Calculations on Hg3AsSe4I (P63mc) (+1.12% shear strain between [1-100] and [11-20]) with HSE06@PBE yield a calculated E$_{g}$^dir of 2.000 eV.
Calculations on cubic sodium tantalum oxide (Pm-3m, No. 221) with PET-MAD-S 1.6 (machine-learned potential) yield a volume of 12.3 A^3/atom. In experiments on NaTaO3 (Pm-3m), the volume is 12.15 Å³/atom (diffraction).
Calculations on calcite-type GaBO3 (R-3c) (-1.5% biaxial strain in the (0001) plane) with PET-OMat-S (machine-learned potential) yield an E(ε) − E(0) of 5.496 meV atom⁻¹ and an average in-plane normal stress (+ tensile, − compressive) of -6.669 GPa.
Calculations on cubic Li3Bi (Fm-3m) (-2.25% uniaxial strain along [111], other dimensions held) with PBE+D3(BJ) (remark: without LO-TO splitting) yield a top zone-centre optical mode of 400 1/cm.
With DFT-PBE, we obtain for LaLuY$_{2}$O$_{6}$ (P3m1, No. 156) (biaxially strained by -2.25% in the (0001) plane) a volume of 13.9 A^3/atom.
Calculations on NbSbO$_{5}$ (Cc, No. 9) with HSE06@PBE yield a calculated electronic band gap of 3.78 eV.
Calculations on NbWAl$_{10}$ (P312, No. 149) (biaxially strained by +0.75% in the (0001) plane) with WC yield a calculated electronic band gap of 0.00 eV.
With WC, we obtain for SnC2O6 (C2) a m$_{e}$* of 0.67 mₑ.
With GFN1-xTB (tight binding), we obtain for HfTi$_{3}$O$_{8}$ (C222, No. 21) (remark: doubtful) a m$_{e}$* of 1.19 mₑ.
Calculations on Ga5AlP6 (C222) with PBEsol+D3(BJ) yield a volume of 20.1 A^3/atom.
With GFN1-xTB (tight binding), we obtain for Ga$_{2}$InN$_{3}$ (P-3m1, No. 164) (uniaxial [11-20] strain of +2%) a volume of 12.1 A^3/atom.
Calculations on Zr$_{6}$AlSb (C2/m, No. 12) (biaxially strained by -2% in the (001) plane) with SevenNet-l3i5 (machine-learned potential) yield an E(ε) − E(0) of 4.424 meV atom⁻¹ and an average in-plane normal stress (+ tensile, − compressive) of -1.601 GPa.
Calculations on Nb$_{4}$C$_{3}$Si (P6$_{3}$/mmc, No. 194) (uniaxial [0001] strain of -1%) with DFT-PBEsol yield a volume of 12.2 A^3/atom.
Calculations on BaB$_{2}$CrO$_{6}$ (R-3, No. 148) with PBE+U yield a volume of 12.4 A^3/atom.
With r2SCAN+D3(BJ), we obtain for ZrS$_{3}$ (zirconium trisulfide) (P2$_{1}$/m, No. 11) (remark: without LO-TO splitting) a top zone-centre optical mode of 541 1/cm. Measurements on ZrS3 (P21/m) find a highest zone-centre phonon of 527 cm⁻¹ (monoclinic ZrS3 type, Raman spectroscopy).
With revPBE, we obtain for SnGe (I-4m2, No. 119) (uniaxial [110] strain of +3.6%) an average DOS within approximately ±0.2 eV of the Fermi level of 0.476 states/eV per atom and an average Fermi velocity of 12.03 10⁵ m/s.